DFT results

Q: What does N12 give for Rb<sub>2</sub>SiGeH<sub>6</sub> (space group #6)?
A: The bulk modulus is 10 GPa.

Task: estimate the MACE-MPA-0 (machine-learned potential) result for the indium gallium aluminum arsenide In<sub>3</sub>GaAl<sub>2</sub>As<sub>6</sub> (space group #156).
Answer: bulk modulus 58 GPa

Q: What does DFT (PBEsol) give for the hafnium tin oxide HfSnO<sub>4</sub> (space group #11)?
A: The bulk modulus is 163 GPa.

Q: What does PET-OMat-S (machine-learned potential) give for CoGaGe (space group F-43m)?
A: The bulk modulus is 113 GPa.

Task: estimate the r2SCAN meta-GGA result for the scandium indium cadmium selenide ScInCdSe<sub>3</sub> (space group #63) (remark: doubtful: this method may have relaxed the cell to another structure than the given one).
Answer: bulk modulus 23 GPa

Task: estimate the SG4 result for Zn<sub>2</sub>InGa intermetallic (space group #123).
Answer: bulk modulus 64 GPa

Q: What does r2SCAN meta-GGA give for silver gallate (space group #12)?
A: The bulk modulus is 161 GPa.
In the lab, AgGaO2 (3-layer polytype, R-3m) shows a bulk modulus of 169 GPa (powder, synchrotron XRD to 9.7 GPa).

Q: What does PET-MAD-S 1.6 (machine-learned potential) give for In<sub>3</sub>Ga<sub>2</sub>AsP<sub>4</sub> (space group #44)?
A: The bulk modulus is 68 GPa.

Q: What does DFT (PBEsol) give for BaCa2Sb2 (space group P-3m1)?
A: The bulk modulus is 32 GPa.

Q: What does PET-OMAD-S (machine-learned potential) give for lead hafnium oxide (space group #11)?
A: The bulk modulus is 80 GPa.
When PbHfO3 (orthorhombic perovskite, Pbam) is measured, the bulk modulus is 142 GPa.

Task: estimate the SevenNet-l3i5 (machine-learned potential) result for LaY<sub>2</sub>Cu intermetallic (space group #99).
Answer: bulk modulus 43 GPa

Task: estimate the DFT (PBEsol) result for InGa4Sb5 (space group I-4).
Answer: bulk modulus 49 GPa

Task: estimate the r2SCAN+rVV10 result for Ge4TeSSe6 (space group P3m1).
Answer: bulk modulus 35 GPa

Task: estimate the DFT (PBEsol) result for Ba<sub>2</sub>Al<sub>3</sub>Sn intermetallic (space group #25).
Answer: bulk modulus 41 GPa

Task: estimate the PET-OMAD-S+D3(BJ) (machine-learned potential) result for the cesium potassium sulfide CsKS (space group #129).
Answer: bulk modulus 21 GPa

Task: estimate the Stillinger-Weber (force field) result for the cadmium mercury zinc telluride Cd<sub>2</sub>Hg<sub>2</sub>ZnTe<sub>5</sub> (space group #44).
Answer: bulk modulus 44 GPa

Task: estimate the HSE06 hybrid DFT result for the iron gallium germanide FeGaGe (space group #216).
Answer: bulk modulus 134 GPa

Task: estimate the HSE06 hybrid DFT result for Na6OSe2 (space group P-3m1).
Answer: bulk modulus 31 GPa

Task: estimate the PET-OMAD-S (machine-learned potential) result for half-Heusler TiRhSb.
Answer: bulk modulus 135 GPa

Q: What does DFT (PBEsol) give for the zinc cobalt nitride Zn<sub>3</sub>CoN (space group #123)?
A: The bulk modulus is 130 GPa.

Q: What does DFT (PBEsol) give for the strontium lead tin oxide SrPbSn<sub>2</sub>O<sub>6</sub> (space group #146)?
A: The bulk modulus is 104 GPa.

Q: What does DFT (PBEsol) give for Ba<sub>4</sub>Zn<sub>4</sub>SiGePb<sub>2</sub> (space group #44)?
A: The bulk modulus is 41 GPa.

Task: estimate the DFT (PBEsol) result for NaAuS2 (space group C2/m).
Answer: bulk modulus 36 GPa

Task: estimate the PET-OMat-S (machine-learned potential) result for LuRuIrGa2 (space group I-4m2).
Answer: bulk modulus 130 GPa

Q: What does HISS give for the cadmium thorium fluoride CdThF<sub>6</sub> (space group #225)?
A: The bulk modulus is 66 GPa.

Q: What does PET-OMAD-S (machine-learned potential) give for NiAuIn4 (space group P4/mmm)?
A: The bulk modulus is 78 GPa.

Q: What does DFT (PBEsol) give for LiNbIrTl (space group F-43m)?
A: The bulk modulus is 166 GPa.

Q: What does MACE-MPA-0 (machine-learned potential) give for BaLa2Ga3 (space group P4/mmm)?
A: The bulk modulus is 37 GPa.

Q: What does DFT (PBEsol) give for V2GaC (space group R3m)?
A: The bulk modulus is 190 GPa.

Q: What does MACE-MPA-0 (machine-learned potential) give for Sc<sub>2</sub>GeTe (space group #194)?
A: The bulk modulus is 66 GPa.

Task: estimate the MACE-MPA-0 (machine-learned potential) result for the hafnium vanadium nitride HfV<sub>3</sub>N<sub>4</sub> (space group #25).
Answer: bulk modulus 258 GPa

Q: What does MACE-MPA-0 (machine-learned potential) give for NbFe4Pd (space group F-43m)?
A: The bulk modulus is 188 GPa.